Ba₂RuTaO₆ (barium ruthenium tantalum oxide) in P4/mmm | DFT-PBE | magnetization M: 0.12 μB/atom
ZnSiP2 in P3m1 | PET-OMAD-S (machine-learned potential) | volume: 18.9 A^3/atom
2H delafossite copper indium oxide, -3.6% equibiaxial strain in (0001) | DFT-PBEsol | a: 3.181 angstrom | length of lattice vector c: 11.85 angstrom | ρ_calc: 6.729 g/cc | nearest-neighbor distance averaged over all atoms: 1.920 angstrom | lattice strain Δd/d0 of the (0001) planes: 2.337 %
SiO2 in Ima2 | PET-OMAD-S (machine-learned potential) | volume: 18.2 A^3/atom; vs lab value: SiO2 (P3121): volume 12.58 Å³/atom (diffraction)
ordered Hg₀.₅Zn₀.₅Se in P3m1 | SevenNet-0 (machine-learned potential) | lowest q = 0 optical phonon frequency ν_opt (minus sign if imaginary): 33.90 cm^-1
MoNbSe4 in P-6m2, +1.6% biaxial strain in the (0001) plane | PBEsol+SOC | N(E) within ~0.2 eV of EF: 0.471 states/eV per atom
CsLaCrO₄ (cesium lanthanum chromium oxide) in P4/nmm | DFT-r2SCAN | largest local magnetic moment (spin contribution): 2.070 μ_B
PtPdNi₂Ge₄ (platinum palladium nickel germanide) in Pm | DFT (LDA) | N(E) within ~0.2 eV of EF: 0.277 states/eV per atom
NbWMo2Se8 in Imm2, -1.5% biaxial strain in the (010) plane | PBE+D3(BJ) | a: 3.268 angstrom | b-axis lattice constant: 25.38 angstrom | length of lattice vector c: 5.659 angstrom | ρ_calc: 7.785 g/cc | nearest-neighbor distance averaged over all atoms: 2.530 angstrom | minimum first-shell distance around Se: 2.525 angstrom
Co3NiSi4 in R3 | rSCAN (remark: doubtful: it includes the strain energy of another functional's geometry) | formation enthalpy: -0.47 eV/atom
Na₃SbSe₃ in P2₁3 | DFT-PBE | a: 9.082 angstrom | ρ_calc: 3.791 g/cc | nearest-neighbor distance averaged over all atoms: 2.805 angstrom; vs lab value: a = 9.023 Å (single crystal, 123 K, single-crystal X-ray diffraction)
zinc-blende mercury sulfide | DFT-PBE | volume: 27.0 A^3/atom; vs lab value: volume 25.05 Å³/atom (diffraction)
Sn₂CGe in Pm | DFT-PBEsol | minimum first-shell distance around Ge: 2.071 angstrom | longest Ge–neighbour distance in the first coordination sphere: 2.179 angstrom
Cd2Zn6S6TeSe in Pm, +1% biaxial strain in the (100) plane | DFT-PBEsol | calculated smallest valence-to-conduction band gap at the same k-point: 0.558 eV
Sr₂Pb₂O₃S in Fmm2 | rev-vdW-DF2 | volume: 21.2 A^3/atom
ordered Ta₀.₅Nb₀.₅Si₂ in P2, shear strain of +2.25% between the [001] and [100] directions | DFT-r2SCAN | nearest-neighbor distance averaged over all atoms: 2.563 angstrom | minimum first-shell distance around Si: 2.535 angstrom | longest Si–neighbour distance in the first coordination sphere: 3.386 angstrom